Calculated properties

compound	symmetry	system	functional	formation energy from the elements [eV/atom]	measured
Mg2TeSe	P-4m2	-	r²SCAN+rVV10	-1.22	-
orthorhombic MgPt2Sn2	Pmmn	-	r²SCAN+rVV10	-0.63	-
orthorhombic Ti3GeO8	Amm2	-	r²SCANh	-2.95	-
Ag2CdSiSeS3	Cm	-	r²SCAN+rVV10	-0.51	-
M-type HoTaO4	-	-	r²SCAN	-3.59	-
Mg2HgO3	P-3m1	-	r²SCAN	-2.00	-
HfSnO4	I41/amd	-	r²SCAN	-2.56	-
cubic V3Fe	Pm-3n	-	r²SCAN	-0.07	-
monoclinic Mg2B2O5	P2_1/c	-	r²SCAN	-2.85	-
tetragonal Mn3FeAl4	P4/mmm	-	r²SCAN	-0.29	-
tetragonal Zr4AgIn3	I4/mmm	-	r²SCAN	-0.33	-
cubic Ag2O	Pn-3m	-	r²SCAN	-0.15	formation enthalpy -30.6 kJ/mol (298 K)
m-Li2ZrO3	-	-	PBE0	-2.85	formation enthalpy -1762 kJ/mol (298 K, Kubaschewski's thermochemical tables)
orthorhombic Sc3SbO7	Cmcm	-	HSE06	-2.95	-
monoclinic YIn3N4	Cm	-	HSE06	-0.33	-
monoclinic FePS	P2_1/c	-	r²SCAN	-0.46	-
orthorhombic CaTaO2N	Pmc2_1	-	HSE06	-2.48	-
monoclinic InBrF2	C2/m	-	HSE06+D3	-2.02	-
hexagonal LuInO3	P6_3cm	-	r²SCAN	-2.82	-
MgTc	P4/nmm	-	r²SCAN+rVV10	-0.01	-
tetragonal ZrZnAl2	P4/mmm	-	r²SCAN	-0.52	-
trigonal K2ZrV2O8	P-3m1	spin polarisation off	r²SCAN+U	-2.72	-
orthorhombic AlSiCN	Pca2_1	-	HSE06	-0.84	-
trigonal Ce2O2(CN2)	P-3m1	-	r²SCAN	-2.28	-